Q: What does r²SCAN give for In2Cr2Ga2O9 in Pbam?
A: The highest spin moment of any atom is 2.860 Bohr magnetons.

Q: What does vdW-DF-cx give for TiF (titanium(I) fluoride) in Fm-3m, no. 225 (at 10 GPa)?
A: The near-Fermi-level density of states (DOS, window half-width ≈ 0.2 eV) is 1.005 states/eV per atom and the mean carrier speed at the Fermi energy is 4.369 10⁵ m/s.

Q: What does PBEsol give for FeTi2S4 in C2/m (+2% biaxial strain in the (001) plane)?
A: The longest S–neighbour distance in the first coordination sphere is 2.474 Å and the ε_zz (z normal to the (001) plane) is -1.158 %.

Q: What does PBEsol give for half-Heusler TmNiSb?
A: The crystallographic density D_x is 9.453 g/cc, the average nearest-neighbour interatomic distance is 2.711 Å, the a is 6.261 Å and the ⟨d_NN⟩ (Tm site, 4-fold coordination) is 2.711 Å.
In experiments on it, a = 6.241 Å (diffraction).

Q: What does PBE+D3(BJ) give for AlPS4 in I222?
A: The static dielectric constant κ is 6.

Q: What does PET-OMAD-S (machine-learned potential) give for InSc₂AlO₆ in R3, no. 146 (+1.5% biaxial strain in the (0001) plane)?
A: The strain energy is 5.622 meV per atom and the average in-plane normal stress (+ tensile, − compressive) is 5.385 GPa.

Q: What does PBEsol give for MgCu2-type ScAl₂ (+1.5% biaxial strain in the (001) plane)?
A: The crystallographic density D_x is 3.008 g/cc, the average nearest-neighbour interatomic distance is 2.821 Å, the smallest first-neighbour distance of scandium is 3.115 Å, the longest Sc–neighbour distance in the first coordination sphere is 3.286 Å and the ε_zz (z normal to the (001) plane) is -0.570 %.
In the lab, unstrained ScAl2 (Fd-3m) shows a density of 3.017 g/cm³ (X-ray density).

Task: estimate the MACE-MPA-0 (machine-learned potential) result for Sc2CO in P-6m2.
Answer: ΔE_f -1.9 eV per atom

Task: estimate the MACE-MPA-0 (machine-learned potential) result for In₂GaAlO₆ in P-6m2, no. 187.
Answer: ΔE_f -2.2 eV per atom

Q: What does PBE+D3(BJ) give for NbMo3S8 in P-6m2 (-0.75% uniaxial strain along [0001])?
A: The near-Fermi-level density of states (DOS, window half-width ≈ 0.4 eV) is 0.189 states/eV per atom.

Q: What does PBEsol give for BaCaTi₂O₆ in Pmm2, no. 25?
A: The a is 3.887 Å, the cell parameter along the b axis is 5.568 Å, the unit-cell parameter c is 5.620 Å, the crystallographic density D_x is 5.040 g/cc and the average nearest-neighbour interatomic distance is 2.024 Å.

Q: What does PET-OMAD-S (machine-learned potential) give for a nanosheet of W₂S₃Se (-1% biaxial strain in its plane)?
A: The strain energy is 3.294 meV per atom and the average in-plane stress σ_2D (+ tensile, − compressive) is -1.864 N/m.